First-principles data

According to SevenNet-0 (machine-learned potential), TiSc3N4 [No. 221] has a volume of 11 Å³/atom.
According to r²SCAN, Ti substituting for Ta in Ta2NbGe6 [C222] (1 in 8) has a substitution energy of -0.7 eV.
According to optB88-vdW, a freestanding sheet of GaTe [No. 160] (layer count 1) has an ionization energy of 5.4 eV. Experimentally, GaTe (C2/m) has an ionisation energy of 4.95 eV.
According to GGA-PBE, the (010) surface of orthorhombic ZnSiN2 [Pna21] (6.3 Å film) has a calculated band gap of 2.3 eV.
At the GGA-PBEsol level, substitutional O on the N site in B1 InN (sublattice concentration 1/16) shows a lattice constant a of 4.658 Å, a mean distance from the doped site to its 6 nearest neighbours of 2.371 Å and a change in volume per atom of 1.158 %.
At the MACE-MPA-0 (machine-learned potential) level, IrCo2Mn3Ge6 [No. 65] shows a volume of 15 Å³/atom.
According to SevenNet-l3i5 (machine-learned potential), a (001)-oriented CaC2 surface [No. 63] (film thickness 11.9 Å) has a surface energy of 0.5 J/m2.
According to GGA-PBE, TaNa4Sb3O12 [No. 2] has an energy of mixing from NaTaO3 and NaSbO3 in the Pnma structure of -5.600 meV/atom.
At the GGA-PBEsol level, the (100) surface of PtNi2Al3 [Cmmm] (8.3 Å film) shows a mean distance to the nearest neighbour of 2.467 Å, a distance between the film's outermost nuclei of 6.312 Å and a shortest distance between two atoms of 2.401 Å.
According to GGA-PBEsol, Na4SiO4 [No. 2] has a volume of 13 Å³/atom. In experiments on Na4SiO4 (P-1), the volume is 12.71 Å³/atom (diffraction).
At the RPBE+D3 level, a (110) slab of GeSe2 (thickness ≈ 7 Å) (remark: doubtful) shows a density of states at the Fermi level of 0.353 states/eV per atom.
According to DFT-LDA, Li12Cl9I2Br [C2/m] has a formation energy of -2.0 eV/atom.